Simulation summary

crystal & space group & case & method & remark & result & experimental value \\
\hline
D019 SnFe$_3$ & - & - & LDA (VWN) & - & density of states within about 0.4 eV of the Fermi level 0.845 states/eV per atom; spin polarisation near the Fermi level -26.52 %; largest spin moment on one atom 2.284 μB & ordered moment 2.2 μB (for Fe, saturation magnetisation) \\
WTaS$_4$ & P$\bar{6}$m2 & chromium atom occupying a tungsten lattice site, 1 in every 4 substituted & rev-vdW-DF2 & - & density of states within about 0.4 eV of the Fermi level 0.357 states/eV per atom & - \\
ZrS$_2$Br$_2$ & C2/m & - & HSE06+D3 & - & mean spacing of the layers 6.682 Å & - \\
SbTeS & P$\bar{1}$ & - & DFT-PBEsol & - & volume 27.9 Å³ per atom & - \\
Ni$_3$Fe$_2$Mn (110) & Amm2 & thickness t = 6.1 Å & BLYP & doubtful: it includes the strain energy of another functional's geometry & surface energy 1.94 J/m² & - \\
Al$_2$La$_3$Mg & P$\bar{3}$m1 & - & PET-OMat-S (machine-learned potential) & - & volume 28.5 Å³ per atom & - \\
NiZnAs & P4/nmm & (001) surface, 16.6 Å film & DFT-r2SCAN & - & surface energy 0.99 J/m² & - \\
Zn$_3$IrHf$_4$ & Pmmm & - & r2SCAN+SOC & - & density of states within about 0.4 eV of the Fermi level 0.498 states/eV per atom & - \\
half-Heusler ErNiSb & F-43m & - & HSE12 & - & largest spin moment on one atom 3.025 μB & - \\
A15 Fe (001) & - & thickness t = 9.4 Å & DFT-r2SCAN & - & density of states within about 0.2 eV of the Fermi level 0.750 states/eV per atom; spin polarisation near the Fermi level -59.92 %; largest spin moment on one atom 3.093 μB & - \\
Hf3Ti2S10 & C2/m & sheet, 2 layers & rVV10 & - & electron affinity 5.79 eV & - \\
Rh$_2$SrAs$_2$ & P2$_1$/c & - & DFT-PBEsol & - & bulk modulus 79 GPa & - \\
Y2Pt6Si & R-3m & (0001) surface, 5.8 Å film & PET-OMAD-S (machine-learned potential) & - & surface energy 0.99 J/m² & - \\
HfSeH2 & R3m & neutral Hf vacancy, 32-atom cell & BLYP & doubtful & net spin moment of the cell 0.441 μB; largest spin moment on one atom 0.103 μB & - \\
Cu$_2$Ca$_2$AsSb (11$\bar{2}$0) & P$\bar{6}$m2 & thickness t = 6.4 Å & DFT-PBEsol & - & surface energy 1.06 J/m² & - \\
MnPt7Si2 & I4/mmm & (100) surface, 3.9 Å film & DFT-PBEsol & not the ground state & work function 5.24 eV & - \\
WZr$_2$Si$_2$ (100) & P4/mbm & thickness t = 10.0 Å & DFT-HSE06 & - & density of states within about 0.2 eV of the Fermi level 0.641 states/eV per atom & - \\
Al$_2$Ta$_2$Hf (101) & P4/mbm & thickness t = 10.8 Å & DFT-r2SCAN & - & surface energy 2.46 J/m² & - \\
NiAl$_7$Pd$_6$Pt$_2$La$_4$ & Amm2 & middle impurity pair & DFT-HSE06 & doubtful: it includes the strain energy of another functional's geometry & interaction energy of the pair (negative for attraction) -0.087 eV & - \\
TiTaIn2 & P4/mmm & (110) surface, 8.3 Å film & DFT-r2SCAN & - & density of states within about 0.2 eV of the Fermi level 0.784 states/eV per atom & - \\
BaGa2B2O7 & Cmcm & In substituting for Ga, 1 in 4 & evGW0@r2SCAN & - & computed widest gap near the Fermi level 6.356 eV; computed gap between filled and empty levels 6.356 eV & - \\
InCuLu (10$\bar{1}$0) & P$\bar{6}$2m & thickness t = 18.9 Å & AM05 & - & work function 3.04 eV & - \\
Ba2RuO2Se2 & C2/m & - & r2SCAN+D3(BJ)-ATM & - & largest spin moment on one atom 1.247 μB & - \\
Cu7Si & Fm-3m & neutral Cu vacancy (next to 10 Cu and 2 Si), 32-atom cell & DFT-PBEsol & - & density of states within about 0.4 eV of the Fermi level 0.290 states/eV per atom & - \\
CdSiAs$_2$ & P$\bar{4}$m2 & indium atom occupying a silicon lattice site, 1 in every 8 substituted & r2SCAN+D4 & - & substitution energy -0.64 eV & - \\
Pd3Se & Cmcm & (100) surface, 7.7 Å film & HISS & - & work function 4.47 eV & - \\
MoTa$_4$ & - & (001) film, ~8 Å slab cut parallel to the {100} planes of the cubic parent structure & PBEsol+DMFT & - & largest lasting moment of a d shell in the paramagnet 0.000 μB; largest instantaneous moment of a d shell 1.736 μB; mass enhancement of the quasiparticles 1.012 & - \\
VPO$_4$F & C2/c & - & HISS & - & computed gap between filled and empty levels 3.987 eV; largest spin moment on one atom 0.863 μB & - \\
EuH2 & Pnma & (010) surface, 5.4 Å film & PET-OMat-S (machine-learned potential) & - & surface energy 0.60 J/m² & - \\
Al$_5$CuCo$_2$Ru$_2$ (110) & P4/mmm & thickness t = 8.4 Å & DFT-PBEsol & - & surface energy 2.16 J/m² & - \\
MgCdZn6S8 & P-42m & In substituting for Zn (site 1 of 3), 1 in 12 & r2SCAN+rVV10 & - & substitution energy 1.81 eV & - \\
Al$_4$Ca$_5$ & C2/m & silicon atom occupying an aluminum lattice site (next to 1 Al), 1 in every 16 substituted & DFT-PBEsol & - & density of states within about 0.4 eV of the Fermi level 0.734 states/eV per atom & - \\